Calculated properties

Calculations on TaZr (space group No. 129) with PBEsol yield a formation enthalpy of 0.07 eV per atom.

Calculations on NbSr2N3 (space group No. 36) with r2SCAN yield a formation enthalpy of -1.29 eV per atom.

With r2SCAN+rVV10, we obtain for CuLi3Cl4 (space group No. 139) a formation enthalpy of -1.70 eV per atom.

With r2SCAN, we obtain for In2GaAlP4 (space group I-42m) a formation enthalpy of -0.48 eV per atom.

With r2SCAN+rVV10, we obtain for PbTiO3 (space group Amm2) a formation enthalpy of -2.60 eV per atom. Experiment gives PbTiO3 (P4mm) a formation enthalpy of -2.476 eV/atom (298 K, Kubaschewski's thermochemical tables).

Calculations on Se3Br2 (space group No. 5) with r2SCAN+rVV10 yield a formation enthalpy of -0.02 eV per atom.

Calculations on TaMoSe3Cl (space group P3m1) with r2SCAN+D4 yield a formation enthalpy of -0.97 eV per atom.

With r2SCAN, we obtain for BiAcO2Se (space group No. 107) a formation enthalpy of -2.20 eV per atom.